Crystal & Symmetry & Method & Volume [Å³ per atom] & experiment \\
\hline
C$_{10}$H$_{17}$Cl$_{4}$N$_{3}$V & P$\bar{1}$ & r²SCAN+rVV10 & 11 & - \\
Rb2BaZn2S4 & C2/m & r²SCAN+rVV10 & 28 & - \\
Cs$_{2}$Sn$_{2}$O$_{3}$ & I2$_{1}$3 & r²SCAN+rVV10 & 25 & Cs2Sn2O3 (Pnma): volume = 26.63 Å³/atom (diffraction) \\
HfZr$_{3}$Ni$_{2}$ & P4mm & r2SCAN meta-GGA & 18 & - \\
Nb$_{3}$Co$_{2}$Si & Fd$\bar{3}$m & r2SCAN meta-GGA & 14 & - \\
Ti2CoPt & P2/m & r2SCAN meta-GGA & 14 & - \\
C$_{34}$H$_{28}$O$_{2}$ & P$\bar{1}$ & r²SCAN+rVV10 & 9 & - \\
Bi2HfF11 & Ibam & r2SCAN meta-GGA & 16 & - \\
ScHfSb & P4/nmm & r2SCAN meta-GGA & 23 & - \\
Ba3Y2O5Cl2 & I4/mmm & r2SCAN meta-GGA & 20 & - \\
K2EuMgSb2 & Pmc21 & r²SCAN+rVV10 & 32 & - \\
Na$_{3}$Bi$_{2}$NpTe$_{6}$ & C2/m & r²SCAN+rVV10 & 32 & - \\
K2Na3OsO6 & C2/m & r2SCAN meta-GGA & 14 & - \\
Ta$_{4}$Mo$_{3}$ & C2/m & r2SCAN meta-GGA & 17 & - \\
AsBa₈Bi₃Br₄ & R-3m & r²SCAN+rVV10 & 41 & - \\
Mg2NiIr & Fm-3m & r2SCAN meta-GGA & 14 & - \\